BLYP run on AgBSi (P63/mmc, No. 194) (remark: doubtful: it relaxed to a cell whose proportions differ from the given one's by over 8%) finished: volume = 15.8 Å³ per atom
r2SCAN+rVV10 run on Heusler TmAg2In finished: volume = 20.6 Å³ per atom; vs experiment: volume 20.24 Å³/atom (diffraction)
SevenNet-l3i5 (machine-learned potential) run on spinel dizinc stannate finished: volume = 12.1 Å³ per atom
DFT (LDA) run on hafnium(IV) telluride (P-3m1, No. 164) finished: volume = 27.5 Å³ per atom
SCAN run on TlGaSSe, two-dimensional (2D) nanosheet (remark: doubtful) finished: ionization energy = 5.70 eV
DFT-PBE run on AuInO3 (gold indium oxide) (C2/c, No. 15), (010)-plane biaxial strain: -2% finished: energy relative to the unstrained cell = 7.397 meV/atom, mean in-plane stress, positive in tension = -3.936 GPa
PBE+D3(BJ) run on InTe (P63/mmc) finished: elastic constant C33 = 35.27 GPa, elastic constant C44 = 8.82 GPa, Poisson's ratio (Hill average) = 0.265
DFT-r2SCAN run on InAl3C3 (indium aluminum carbide) (P-6m2, No. 187), [0001] axis strained uniaxially by +0.5% finished: density of states within about 0.2 eV of the Fermi level = 0.218 states/eV per atom
r2SCAN+rVV10 run on GeSSe (P-3m1, No. 164) finished: formation energy = -0.24 eV per atom
DFT-PBE run on Nb2O5 (P2/m) finished: energy relative to the I4/mmm structure = -91.73 meV/atom
DFT-PBEsol run on ScCdInO4 (scandium cadmium indium oxide) (R3m, No. 160), at a pressure of 7.5 GPa finished: change in volume = -4.515 %
DFT-PBEsol run on Sr3ZrRuO7 (strontium zirconium ruthenium oxide) (I4mm, No. 107) finished: volume = 13.8 Å³ per atom